Simulation summary

Hf2VNi (space group P4/mmm) was studied in DFT (PBEsol), where its cell volume per atom equals 16.1 Å3/atom.
A 2D form of InCr3O4Cl4 (-1.5% equibiaxial in-plane strain) was studied in DFT (PBE), where its largest on-site spin moment equals 3.082 μB.
Hg5S3Se2 (space group R3m) was studied in MACE-MPA-0 (machine-learned potential), where its B_0 equals 44 GPa.
Within r2SCAN meta-GGA, MgSiN2 (space group P3m1) (remark: without LO-TO splitting) is found to have an ω_max(Γ) of 1061 cm⁻¹. Experiment gives MgSiN2 (wurtzite-derived orthorhombic, Pna21) a highest zone-centre phonon of 1026 cm⁻¹ (powder, Raman).
beta-PtO2 (space group Pnnm) (+2.4% biaxial strain in the (001) plane, other dimensions held) was studied in DFT (PBE) (remark: without LO-TO splitting), where its ω_max(Γ) equals 617 cm⁻¹. Experimentally, unstrained PtO2 (α, P-3m1) has a highest zone-centre phonon of 560 cm⁻¹ (Eg, highest of Raman-active modes only, Raman scattering).
AlB4As5 (space group R3m) was studied in PET-MAD-S 1.6 (machine-learned potential), where its E_form equals -0.06 eV per atom.
ordered Cs0.5Li0.5NbO3 (space group R3) was studied in HSE06@PBE, where its calculated lowest direct band-gap energy E_dir equals 5.932 eV.
InAlO3 (space group R3m) (at the lattice parameters of GaAlO3) was studied in DFT (PBEsol), where its calculated lowest direct band-gap energy E_dir equals 3.442 eV.
Within PBEsol0, ordered Mg0.5Zn0.5S0.5Se0.5 (space group P3m1) is found to have a calculated lowest direct band-gap energy E_dir of 3.658 eV.
Within r2SCAN meta-GGA, HfSn3S8 (space group R-3m) (biaxially strained by +0.5% in the (0001) plane) is found to have a calculated E_gap of 1.05 eV.
Cs2SnI6 (dicesium tin hexaiodide) (space group Fm-3m) was studied in PET-OMat-S (machine-learned potential), where its cell volume per atom equals 48.7 Å3/atom. In experiments on it, the volume is 43.67 Å³/atom (293 K, diffraction).
Within DFT (PBEsol), SnGe2C3 (space group Imm2) (remark: doubtful) is found to have an electron band mass of 0.32 mₑ.
LaTi2ScO6 (space group Cm) was studied in r2SCAN meta-GGA (remark: doubtful: it includes the strain energy of another functional's geometry), where its E_form equals -3.32 eV per atom.
Within r2SCAN meta-GGA, In2GaP3 (space group P3m1) is found to have a calculated lowest direct band-gap energy E_dir of 0.938 eV.
Within DFT (PBE), PdPtTe2 (space group P-3m1) (+1.2% uniaxial strain parallel to [1-100]) is found to have a calculated E_gap of 0.00 eV.
6H-carborundum (initial symmetry P63mc, configuration 1) was studied in DFT (PBEsol), where its calculated E_gap equals 1.92 eV. In experiments on it, the band gap is 3.0 eV (6H, indirect).